First-principles data

MgAl₂Te₄ (space group I4̄) was studied in r²SCAN, where its modulus of rigidity equals 17 GPa and its tensile modulus equals 42 GPa.
TiMoGe (space group Pnma) was studied in r²SCAN, where its ρ equals 7.60 g cm⁻³, its energy relative to competing phases equals -5 meV/atom, its cohesive energy per atom equals 5.24 eV/atom and its Fermi-level density of states equals 0.45 per eV per atom.
ScVO₃ (space group Pnma) (gap: own, wavelength: 589, thickness: 500) was studied in r²SCAN+U+rVV10 with independent particles and r²SCAN+U+rVV10's gap, where its linear absorption coefficient at a wavelength of 589 nm equals 1.70 per μm, its photovoltaic efficiency limit for an absorber thickness of 500 nm equals 28.6 % and its ion-clamped dielectric constant within the independent-particle approximation (IPA) equals 6.35.
KNa₂ScI₆ (space group R3) was studied in r²SCAN+rVV10, where its bulk modulus B0 equals 16 GPa.
The (301) face of Sb₂Se₂S (space group Pnma) was studied in r²SCAN+rVV10, where its surface energy γ equals 0.2 J/m2.
PrGa₅ (space group Immm) (non-spin-polarized) was studied in r²SCAN, where its ρ equals 6.73 g cm⁻³ and its Fermi-level density of states equals 0.259 per eV per atom.
In₅P₃S₃ (space group Cm) was studied in r²SCAN+rVV10, where its calculated energy band gap equals 1.4 eV.
BaSbO₃ (space group Fm3̄m) was studied in HSE, where its calculated energy band gap equals 1.4 eV. Experimentally, it has a smallest direct gap of 2.54 eV (breathing-distorted cubic perovskite, powder, 300 K, diffuse reflectance spectroscopy).
The (221) face of V₈N (space group P4₂/mnm) was studied in r²SCAN, where its surface energy γ equals 2.8 J/m2.
The (111) face of full-Heusler Rh₂MnPb was studied in r²SCAN, where its surface energy γ equals 1.5 J/m2.
Ba3Ti3O8 (space group P4/mmm) was studied in r²SCAN (remark: the magnetic order is undecided), where its highest magnetic moment on any atom equals 0.34 Bohr magnetons.
Co13Ni3 (space group Amm2) was studied in r²SCAN, where its highest magnetic moment on any atom equals 1.94 Bohr magnetons, its magnetization equals 1.74 T, its magnitude of the spin polarization at the Fermi level equals 65 % and its ferromagnetic stabilization energy relative to the lowest competing magnetic order equals 136.6 meV per magnetic atom.
BaCaSn (space group Pnma) was studied in G0W0 with spin-orbit coupling, where its calculated energy band gap equals 0.7 eV.
Mo₅Ge₃ (space group I4/mcm) was studied in r²SCAN, where its bulk modulus B0 equals 231 GPa.
Within r²SCAN, kyawthuite (BiSbO4) (space group C2/c) is found to have a volume of 13 Å³ per atom. Experiment gives it a volume of 12.86 Å³/atom (293 K, diffraction).
Within r²SCAN, the (0001) face of UMg₃Ni₈ (space group R3m) is found to have a surface energy γ of 1.8 J/m2.
The (100) face of MnNi₃Ga (space group C2/c) was studied in r²SCAN, where its surface energy γ equals 1.8 J/m2.
Within r²SCAN, half-Heusler TiIrSb is found to have a formation energy from the elements of -0.9 eV/atom.
Within r²SCAN+rVV10, rhombohedral arsenic telluride is found to have a volume of 28 Å³ per atom. In the lab, As2Te3 (C2/m) shows a volume of 28.35 Å³/atom (300 K, diffraction).
Within HSE, KMgBi (space group P4/nmm) is found to have a calculated min. direct gap of 0.98 eV and a calculated electronic band gap Eg with SOC included of 0.37 eV. Experiment gives KMgBi (P4/nmm) a band gap of 0.02 eV (single crystal, 5.2 K, scanning tunnelling spectroscopy).
Within derived from G0W0 from HSE06, InAlN2 (space group Pna21) is found to have a G₀W₀ quasiparticle gap opening relative to HSE06 of 0.60 eV.
RbLiHgS₂ (space group I4̄m2) was studied in AMSET (on r²SCAN's bands), where its μe in the photovoltaic cell equals 52.8 cm²/Vs and its hole mobility in the cell equals 6.6 cm²/Vs.
Within HSE, Mg(OH)F (space group Pnma) is found to have a calculated min. direct gap of 6.89 eV.
Within r²SCAN, CeNd₂Os₂ (space group Immm) (remark: 4f moments left out) is found to have a net magnetization of 0.0 μB per atom.
Fe₆CoGe (space group R3m) was studied in r²SCAN, where its net magnetization equals 2.1 μB per atom.
Within HSE, Rb₂Pb₂O₃ (space group I2₁3) is found to have a calculated energy band gap of 2.5 eV.
Within r²SCAN, cuprokalininite (copper thiochromite) is found to have a modulus of rigidity of 42 GPa and a tensile modulus of 111 GPa.
Within r²SCAN, Mn₂Pd₃ (space group Cmcm) is found to have a modulus of rigidity of 65 GPa and a tensile modulus of 169 GPa.
Within r²SCAN, BaZn₂O₃ (space group Immm) (non-spin-polarized) is found to have a volume of 13 Å³ per atom.
Nd₃CoP₂ (space group Pnma) was studied in r²SCAN, where its bulk modulus B0 equals 81 GPa.
Nb₃P (space group I4̄) was studied in r²SCAN, where its bulk modulus B0 equals 205 GPa.
SrTeO₄ (strontium tellurate) (space group I4₁/a) was studied in diffusion Monte Carlo on cohesion (with LDA's fixed nodes, against r²SCAN), where its cohesive energy correction ΔE_coh from diffusion quantum Monte Carlo equals -0.18 eV/atom.